Computed values

Calculations on RaSr2Cl6 [Immm] with r²SCAN0 yield an energy of formation of -2.90 eV per atom.
Calculations on sodium palladium sulfide (Na2PdS2) [Cmc21] with r²SCAN yield an energy of formation of -1.00 eV per atom.
With PBE, we obtain for Cr2GeO4F2 [P42/mnm] an energy of formation of -1.96 eV per atom.
Calculations on Ti5Al3 intermetallic [I4/mmm] with r²SCAN yield an energy of formation of -0.36 eV per atom.
Calculations on magnesium palladium phosphide (Mg2PdP) [F-43m] with r²SCAN yield an energy of formation of -0.21 eV per atom.
With r²SCAN, we obtain for ZrMnCuBe3 intermetallic [R3m] an energy of formation of -0.18 eV per atom.
With r²SCAN, we obtain for IrBe5 intermetallic [F-43m] an energy of formation of -0.43 eV per atom.
Calculations on CoNi2CuAl2 intermetallic [P-3m1] with r²SCAN yield an energy of formation of -0.41 eV per atom.
With PBE, we obtain for DyAgSb2 [P4/nmm] an energy of formation of -0.62 eV per atom.
With r²SCAN+rVV10, we obtain for Cr4Mn3As2Te6 [R-3m] an energy of formation of -0.39 eV per atom.
Calculations on lithium strontium silver telluride (LiSrAgTe2) [P2/m] with r²SCAN+rVV10 yield an energy of formation of -1.19 eV per atom.
With r²SCAN+rVV10, we obtain for barium nickel beryllium germanide (BaNi2BeGe) [Cmcm] (spin polarization neglected) an energy of formation of -0.22 eV per atom.
With r²SCAN, we obtain for WTeO6 [P21/c] an energy of formation of -1.60 eV per atom.
Calculations on Mn3AsBr3 [Pm-3m] with r²SCAN+U yield an energy of formation of -0.82 eV per atom.
Calculations on SrCdSe2O8 [P321] with r²SCAN yield an energy of formation of -1.37 eV per atom.
With r²SCAN, we obtain for KSc(CO3)2 [R-3] an energy of formation of -2.27 eV per atom.
Calculations on Rh2Te [Pnma] with PBE yield an energy of formation of -0.13 eV per atom.
With r²SCAN+rVV10, we obtain for Na2Zn(SeO4)2·2H2O [P-1] an energy of formation of -1.27 eV per atom.
With HSE06, we obtain for lutetium indium oxide (Lu3InO6) [P21/c] an energy of formation of -3.06 eV per atom.
Calculations on K3AuO2 [Ibam] with r²SCAN yield an energy of formation of -1.12 eV per atom.
Calculations on thorium iridium silicide (ThIr2Si2) [I4/mmm] with r²SCAN yield an energy of formation of -1.13 eV per atom.
With r²SCAN, we obtain for MnThN3 [Pm-3m] an energy of formation of -0.92 eV per atom.
With PBE, we obtain for TaV2Al3Si3 [C2] an energy of formation of -0.32 eV per atom.
With r²SCAN, we obtain for NaClO4 [I41/a] (spin polarization neglected) an energy of formation of -0.62 eV per atom. Measurements on NaClO4 (Cmcm) find a formation enthalpy of -383.3 kJ/mol (298.15 K, evaluated thermochemical table).